tetragonal ZrTi2N3 in I4/mmm / DFT (r2SCAN) / average volume per atom 10.5 Å³/atom
hexagonal GaYCO in P6_3mc / MS-B86bl / average volume per atom 13.8 Å³/atom
hcp Cd in P63/mmc, at 3 GPa / PET-OMat-S (machine-learned potential) (remark: doubtful: it relaxed to a cell whose proportions differ from the given one's by over 8%) / average volume per atom 21.2 Å³/atom; vs measured: Cd (P63/mmc) at ambient pressure: volume 21.59 Å³/atom (diffraction)
rhombohedral BaSrNBr in R-3m / DFT (LDA) / average volume per atom 25.1 Å³/atom